Calculated properties

According to r2SCAN, orthorhombic V6Cr5Zn (space group Immm, No. 71) has an average DOS within approximately ±0.4 eV of the Fermi level of 0.904 states/eV per atom.

At the HSE06 level, orthorhombic SrCa2Cr3Ni3P6 (space group F222, No. 22) shows an average DOS within approximately ±0.4 eV of the Fermi level of 0.359 states/eV per atom.

According to mBEEF, tetragonal MoNi5Si6 (space group P4mm, No. 99) has an average DOS within approximately ±0.4 eV of the Fermi level of 0.336 states/eV per atom.

According to PBEsol, cubic Fe4Ir8In3Ga (space group Pm-3m, No. 221) (keeping the Fe4Co8In3Ga lattice) has an average DOS within approximately ±0.4 eV of the Fermi level of 0.765 states/eV per atom, a spin polarization near EF of -60.39 % and a maximum spin magnetic moment on a single atom of 2.973 μ_B.

At the vdW-DF3-opt2 level, tetragonal Ti6RhCu (space group I4/mmm, No. 139) shows an average DOS within approximately ±0.4 eV of the Fermi level of 1.062 states/eV per atom.

According to PBEsol, Ag3AuIn8 (space group I4/m) (remark: doubtful) has an average DOS within approximately ±0.4 eV of the Fermi level of 0.357 states/eV per atom.

At the r2SCAN level, orthorhombic PtNi3Si4 (space group Cmc21, No. 36) (+2.25% [100]/[010] shear strain) shows an average DOS within approximately ±0.4 eV of the Fermi level of 0.276 states/eV per atom, an energy difference ΔE with respect to the unstrained lattice of 2.274 meV/atom and a stress in shear of 2.552 GPa.

According to optB88-vdW, monoclinic Y5ScNi2Zn4 (space group C2/m, No. 12) ((001) biaxial strain, ε∥ = +3%, ε⊥ = 0) has an average DOS within approximately ±0.4 eV of the Fermi level of 0.775 states/eV per atom.

At the SCAN+rVV10 level, orthorhombic NpBi2 (space group Cmce, No. 64) shows an average DOS within approximately ±0.4 eV of the Fermi level of 2.618 states/eV per atom, a spin polarization near EF of 82.45 % and a maximum spin magnetic moment on a single atom of 3.989 μ_B.

At the MS1 level, trigonal TaNbW2Co8 (space group P3m1, No. 156) (uniaxial strain ∥ [1-100]: -3%) shows an average DOS within approximately ±0.4 eV of the Fermi level of 1.275 states/eV per atom.

According to r2SCAN, orthorhombic Ba3Mg6Pt3Ag2Au (space group Fmm2, No. 42) ((010) biaxial strain, ε = -3%) (remark: doubtful: the average over energy may be far from the value at the Fermi level itself, and can even change the other way) has an average DOS within approximately ±0.4 eV of the Fermi level of 0.423 states/eV per atom.

According to PBEsol, monoclinic Nb2CoAl4 (space group Cm, No. 8) ((110)-layered antiferromagnetic order) has an average DOS within approximately ±0.4 eV of the Fermi level of 0.604 states/eV per atom, a spin polarization near EF of -3.71 %, a maximum spin magnetic moment on a single atom of 0.385 μ_B and an energy difference ΔE relative to the calculation started from ferromagnetic (FM) order of 0.82 meV per Co atom.

At the BEEF-vdW level, NpGa3 (space group P4/mmm) (remark: not the ground state) shows an average DOS within approximately ±0.4 eV of the Fermi level of 1.532 states/eV per atom and a maximum spin magnetic moment on a single atom of 3.743 μ_B. When NpGa3 (Pm-3m) is measured, the ordered moment is 1.5 μB (for Np, Mössbauer spectroscopy).

At the r2SCAN level, Lu6Se5 (space group C2/m) shows an average DOS within approximately ±0.4 eV of the Fermi level of 0.524 states/eV per atom.

At the LDA level, tetragonal Ba2Ni3PtP8 (space group P-4m2, No. 115) shows an average DOS within approximately ±0.4 eV of the Fermi level of 0.363 states/eV per atom.

According to LDA, rhombohedral Te3P4 (space group R-3m, No. 166) (remark: doubtful) has an average DOS within approximately ±0.4 eV of the Fermi level of 0.238 states/eV per atom.

According to rev-vdW-DF2, tetragonal Re3Pt12Cu (space group P4/mmm, No. 123) has an average DOS within approximately ±0.4 eV of the Fermi level of 1.163 states/eV per atom.

According to r2SCAN+SOC, monoclinic NbMoCu2Al4 (space group C2, No. 5) has an average DOS within approximately ±0.4 eV of the Fermi level of 0.577 states/eV per atom.

According to LDA, monoclinic In3NAsSb (space group Cm, No. 8) (33% unlike-species pairs, Cm ordering) has an average DOS within approximately ±0.4 eV of the Fermi level of 0.192 states/eV per atom.

At the PBEsol level, cubic Co5NiS8 (space group F-43m, No. 216) shows an average DOS within approximately ±0.4 eV of the Fermi level of 0.582 states/eV per atom.

According to PBEsol+SOC, monoclinic Fe2CuPdTe8 (space group C2/m, No. 12) has an average DOS within approximately ±0.4 eV of the Fermi level of 0.710 states/eV per atom, a maximum spin magnetic moment on a single atom of 0.518 μ_B and a maximum on-site orbital magnetic moment (absolute value) of 0.060 μ_B.

At the r2SCAN+rVV10 level, tetragonal CuCd2Sn3O6 (space group P4mm, No. 99) shows an average DOS within approximately ±0.4 eV of the Fermi level of 0.149 states/eV per atom.

According to r2SCAN, hexagonal La3TiSb5 (space group P63/mcm, No. 193) (uniaxial strain ∥ [11-20]: -2%) (remark: doubtful) has an average DOS within approximately ±0.4 eV of the Fermi level of 0.379 states/eV per atom.

At the r2SCAN level, monoclinic Al2W2O7 (space group C2/m, No. 12) (pressurized to 10 GPa) shows an average DOS within approximately ±0.4 eV of the Fermi level of 0.066 states/eV per atom.

At the BEEF-vdW level, Pt5Al3 (space group Pbam) shows an average DOS within approximately ±0.4 eV of the Fermi level of 0.305 states/eV per atom.

At the OFR2 level, cubic Rh4Ni3PtGe4 (space group P-43m, No. 215) (pressurized to 3 GPa) shows an average DOS within approximately ±0.4 eV of the Fermi level of 0.453 states/eV per atom.

According to r2SCAN, Zn2SnPbAs2Sb2 (space group Fmm2) has an average DOS within approximately ±0.4 eV of the Fermi level of 0.134 states/eV per atom and a relative energy vs. C2 ordering of 1.136 meV/atom.

According to PBEsol, monoclinic Ba2AgIn2O6 (space group C2/m, No. 12) has an average DOS within approximately ±0.4 eV of the Fermi level of 0.213 states/eV per atom.

At the r2SCAN level, Ta3TiRh4Cu16 (space group P-43m) (at 8 GPa) shows an average DOS within approximately ±0.4 eV of the Fermi level of 0.434 states/eV per atom.

According to HSE06, tetragonal HfTiIn4Al6 (space group I-42m, No. 121) has an average DOS within approximately ±0.4 eV of the Fermi level of 0.398 states/eV per atom.

According to vdW-DF3-opt2, trigonal Hf2NiCu3AlGa (space group P3m1, No. 156) (pressurized to 5 GPa) has an average DOS within approximately ±0.4 eV of the Fermi level of 0.428 states/eV per atom.

According to LDA, ZrSn3S7Te (space group P3m1) (on the lattice of TiSn3S7Te) has an average DOS within approximately ±0.4 eV of the Fermi level of 0.185 states/eV per atom.